DFT results

Q: What does DFT (PBEsol) give for η-AuSn₄ (Ccce)?
A: The volume is 24.9 Å³ per atom.
When AuSn4 (Aea2) is measured, the volume is 24.84 Å³/atom (diffraction).

Q: What does r2SCAN meta-GGA give for Li₃Ag₂F₅ (Immm) (-1.6% biaxial strain in the (001) plane)?
A: The hole mass (harmonic mean over directions) is 2.118 m_e.

Q: What does DFT (PBEsol) give for Ni₃TeO₆ (R3) (-1% biaxial strain in the (0001) plane)?
A: The lattice constant a is 5.018 Å, the lattice constant c is 13.90 Å, the density is 6.571 g/cm³, the mean distance to the nearest neighbour is 1.978 Å, the shortest distance from Ni to its first shell of neighbours is 1.983 Å and the longest distance from Ni to its first shell of neighbours is 2.118 Å.
When unstrained Ni3TeO6 (trigonal (rhombohedral lattice), corundum-related, R3) is measured, a = 5.11, c = 13.74 Å (300 K, hexagonal setting, X-ray diffraction).

Task: estimate the DFT (PBE) result for Ag₂GaAlO₄ (P3̄m1).
Answer: lowest optical phonon at the zone centre (negative if imaginary) 45.50 cm⁻¹, mean electronic relative permittivity 5.947, long-wavelength refractive index (mean over directions) 2.439 and birefringence (extraordinary less ordinary index) -0.087